Experiment gives unstrained NaBr (Fm-3m) a band gap of 7.7 eV (single crystal). With hybrid DFT (HSE06), we obtain for rock-salt sodium bromide (biaxially strained by -0.5% in the (110) plane) a theoretical bandgap of 5.28 eV.
In experiments on unstrained Zn (P63/mmc), the band gap is 0 eV (a metal, no gap). With DFT (r2SCAN), we obtain for hexagonal close-packed zinc (+3.6% strain applied along the [11$\bar{2}$0] axis) a theoretical bandgap of 0.00 eV.
In the lab, unstrained Si (4-layer polytype, P63/mmc) shows a band gap of 1.2 eV (optical transmission). Calculations on hexagonal diamond silicon (+3% biaxial (10$\bar{1}$0) strain at constant perpendicular cell length) with WC yield a theoretical bandgap of 0.19 eV.
With GW (G0W0 from PBEsol), we obtain for trigonal BaMg$_{2}$P$_{2}$ (P$\bar{3}$m1, no. 164) a theoretical bandgap of 1.84 eV.
In experiments on unstrained CdTe (F-43m), the band gap is 1.44 eV. With DFT-PBE, we obtain for zinc-blende CdTe (F-43m) (-0.5% biaxial strain in the (110) plane) a theoretical bandgap of 0.74 eV.
In the lab, unstrained AlP (F-43m) shows a band gap of 2.45 eV (300 K, indirect absorption edge). Calculations on zinc-blende aluminum phosphide (F$\bar{4}$3m, no. 216) (shear strain of +2.25% between the [001] and [110] directions) with PBE+D4 yield a theoretical bandgap of 1.46 eV.
In experiments on SiC (P63mc), the band gap is 3.3 eV (2H, 298 K, indirect, approximate). Calculations on 2H-silicon carbide (P6$_{3}$mc, no. 186) with GW (G0W0 from PBE) yield a theoretical bandgap of 3.13 eV.
With HSE06@PBE, we obtain for monoclinic AlBN$_{2}$ (Cm, no. 8) (biaxially strained by -0.5% in the (001) plane) a theoretical bandgap of 4.23 eV.